Computed values

Crystal & Symmetry & Case & Theory & Result & experimental value \\
\hline
ZrTi2Te6 & P-31m & - & r2SCAN+rVV10 & lowest zone-center optical phonon frequency (negative if imaginary) 73.60 cm-1 & - \\
Cs3KH4O4 & P1 & - & r²SCAN & atomic volume 17.6 Å^3/atom & - \\
LuAl & Pm-3m & - & GGA-PBEsol & atomic volume 20.8 Å^3/atom & - \\
Ba2ZnAu & P3m1 & - & MACE-MPA-0 (machine-learned potential) & atomic volume 42.0 Å^3/atom & - \\
FrRbAg2Te2 & P-3m1 & - & r2SCAN+SOC & calculated minimum direct energy gap 0.678 eV & - \\
Mg3CdO4 & P-43m & - & SevenNet-0 (machine-learned potential) & modulus of rigidity (Hill average) 38.27 GPa; modulus of elasticity (Hill average) 102.7 GPa; elastic stiffness c11 134.8 GPa; elastic stiffness c12 95.38 GPa; elastic stiffness c44 59.58 GPa; Voigt-Reuss-Hill Poisson ratio ν_VRH 0.342 & - \\
wurtzite AlN & P6_3mc & under biaxial strain of -2.4% in the (10-10) plane & PET-OMat-S+D3(BJ) (machine-learned potential) & lattice thermal conductivity at room temperature, averaged over x, y and z 361.5 W/(m·K); phonon thermal conductivity perpendicular to the c-axis at room temperature 368.1 W/(m·K); c-axis phonon thermal conductivity κ_ph at room temperature 348.2 W/(m·K); average κ_L at room temperature (isotopically pure) 362.0 W/(m·K) & unstrained AlN (P63mc): thermal conductivity 285 W/(m K) (295 K), thermal conductivity 170 W/(m K) (packaging material) \\
MgRuCuSi & F-43m & - & r²SCAN & resistivity ρ at 300 K 15.2 μΩ cm & - \\
Ti2V2C3N & Cmmm & - & PET-MAD-S 1.6 (machine-learned potential) & atomic volume 9.5 Å^3/atom & - \\
Mg2CdTeSe2 & P2_1 & - & optB88-vdW & enthalpy of mixing ΔH_mix from the Cmc21 end members Mg2CdTe3 and Mg2CdSe3 11.88 meV atom⁻¹ & - \\
W4MoC5 & Amm2 & - & PET-OMAD-S (machine-learned potential) & formation energy from the elements -0.23 eV/atom & - \\
Co2Si & P-62m & - & GGA-PBEsol & atomic volume 10.9 Å^3/atom & Co2Si (Pnma): volume 10.89 Å³/atom (diffraction) \\